DFT results

Within PET-OMat-S (machine-learned potential), MnCoO3 (R-3) (remark: not the ground state) is found to have a cell volume per atom of 10 Å³/atom. A neutral Ti interstitial in Hf2ZrTiO8 (Pm) (24-atom cell, from the pure elements) was studied in MACE-MPA-0+D3(BJ) (machine-learned potential), where its formation energy E_f equals 2.3 eV. Si incorporated on the In sublattice in rh-indium(III) oxide (1 in every 12 substituted) was studied in PET-OMat-S (machine-learned potential), where its ΔE_sub equals -1.1 eV. Within PET-OMat-S+D3(BJ) (machine-learned potential), berndtite (tin disulfide) (P-3m1) is found to have a cell volume per atom of 23 Å³/atom. Within r²SCAN, Al substituting for Zn (site 3 of 6) in Zn2SSe (P3m1) (5.56% Al) is found to have a cell length a of 3.933 Å, a cell length c of 19.21 Å, an average bond length at the dopant site (4 nearest neighbors) of 2.338 Å and a volumetric strain based on volume per atom of 1.530 %. Within PET-OMat-S (machine-learned potential), a neutral native Ba interstitial in CuBa2O2Se (P4/mmm) (24-atom simulation cell, with respect to the elemental phases) is found to have a formation energy E_f of 1.3 eV. MoW2Nb3 (P3m1) was studied in MACE-MPA-0 (machine-learned potential) (remark: without LO-TO splitting), where its top zone-centre optical mode equals 254 cm-1. A sheet of orthorhombic germanium monosulfide (number of layers: 3) was studied in GGA-PBEsol, where its calculated VBM–CBM gap equals 1.3 eV. As measured, GeS (Pnma) has a band gap of 1.6 eV (nanostructure, 60 layers, absorption edge). Within vdW-DF-C09, the (10-11) facet of iron(III) oxide (Fe2O3) (R-3c) (film thickness 7.8 Å) is found to have a vacuum work function of 5.1 eV. In experiments on Fe2O3 (γ, spinel type, Fd-3m), the work function is 3.9 eV. a (010)-oriented Sn2Ge4Se3Te3 surface (Cm) (film thickness 18.8 Å) was studied in rev-vdW-DF2, where its conduction band minimum below the vacuum level equals 4.3 eV. Within PBE+rVV10L, B2 AlCo (Pm-3m) is found to have a Drude plasma energy ħω_p averaged over directions of 4.019 eV and a (ρλ)_avg over directions of 17.01 10⁻¹⁶ Ω m². a (001)-oriented NiCo2Si6 surface (Immm) (film thickness 11.2 Å) was studied in WC, where its vacuum work function equals 4.9 eV. Within r²SCAN, Al3In5Ga2As10 (Pm) is found to have an In–neighbour distance averaged over the 4 closest atoms of 2.619 Å and an Al–neighbour distance averaged over the 4 closest atoms of 2.469 Å. a (10-11)-oriented SnLi2N2 surface (P-3m1) (film thickness 10.0 Å) was studied in PBE+D3(BJ) (remark: doubtful: it includes the strain energy of another functional's geometry), where its E_surf equals 2.0 J m-2. a (100)-oriented Ga4Na surface (I4/mmm) (film thickness 8.4 Å) was studied in GGA-PBEsol, where its vacuum work function equals 3.9 eV. Within r2SCAN+D3(BJ), a sheet of Sb4SeTe5 (P2/m) (1 layer thick) (remark: doubtful) is found to have a hole eff. mass (directional harmonic avg.) of 0.545 m0.